DFT results

According to r²SCAN, La5Mg4Cu [P4/mmm] has a logarithmic volume derivative of the magnetic moment of 3.64 and a bulk modulus B of 37.0 GPa. According to r2SCAN+U, Ba4YMn3O12 [R-3m] has a logarithmic volume derivative of the magnetic moment of 0.54 and a bulk modulus B of 117 GPa. At the r²SCAN level, FeRh<sub>2</sub>Ta [P4/mmm] shows a logarithmic volume derivative of the magnetic moment of 0.86 and a bulk modulus B of 241 GPa. According to r²SCAN, CrO<sub>16</sub>Rh<sub>3</sub>Sr<sub>8</sub> [I-42m] has a logarithmic volume derivative of the magnetic moment of 0.91 and a bulk modulus B of 139 GPa. At the r²SCAN level, CuMn<sub>2</sub>Pt<sub>3</sub> [Pmmm] shows a logarithmic volume derivative of the magnetic moment of 0.46 and a bulk modulus B of 189 GPa. At the r²SCAN level, Sc5Co2PtIn2 [P4/mbm] shows a logarithmic volume derivative of the magnetic moment of 4.15 and a bulk modulus B of 91.6 GPa. At the r²SCAN level, ytterbium diboride [P6/mmm] shows a logarithmic volume derivative of the magnetic moment of -0.65 and a bulk modulus B of 151 GPa. Experiment gives YbB2 (P6/mmm) a bulk modulus of 182.2 GPa (hexagonal AlB2 type, powder, 300 K, synchrotron XRD in diamond anvil cell). At the r²SCAN level, Fe<sub>13</sub>Si<sub>3</sub> [Amm2] shows a logarithmic volume derivative of the magnetic moment of 0.77 and a bulk modulus B of 170 GPa. At the r²SCAN level, Ca3La2Pd2 [C2/m] shows a logarithmic volume derivative of the magnetic moment of 0.24 and a bulk modulus B of 29.1 GPa. At the r²SCAN level, Ba<sub>4</sub>Sr<sub>3</sub>Zn [P4/mmm] shows a logarithmic volume derivative of the magnetic moment of 0.01 and a bulk modulus B of 12.1 GPa. According to r²SCAN, Cr<sub>3</sub>Pt<sub>12</sub>Ta [P4/mmm] has a logarithmic volume derivative of the magnetic moment of 0.70 and a bulk modulus B of 245 GPa. According to r²SCAN, Mn<sub>3</sub>Nb<sub>2</sub>Sn [P6<sub>3</sub>/mmc] has a logarithmic volume derivative of the magnetic moment of 1.28 and a bulk modulus B of 120 GPa.